| Formula | Symmetry | Case | experimental value | Theory | Work function φ [eV] |
|---|---|---|---|---|---|
| monoclinic Au₈Zn₂Sb | C2/m | (001) face | - | r2SCAN | 4.71 |
| Heusler LiNi₂Ge | Fm3̄m | (210) face, treated as non-magnetic | - | r2SCAN | 3.85 |
| TaNi5 | C2/m | (310) surface, no spin | - | r2SCAN+rVV10 | 5.03 |
| orthorhombic ThGe₂ | Cmmm | (131) face | - | PBEsol | 3.72 |
| orthorhombic Ti₄CuN₂ | Cmcm | (023) face | - | r2SCAN | 3.68 |
| α-Zr | P63/mmc | (20-23) surface | Zr (P63/mmc): work function 4.05 eV (photoelectric measurement) | r2SCAN | 3.56 |
| α-Ge | - | (100) face | Ge (Fd-3m): work function 4.56 eV | LDA | 4.73 |
| half-Heusler LaPtBi | F-43m | (100) surface | - | r2SCAN+rVV10 | 3.77 |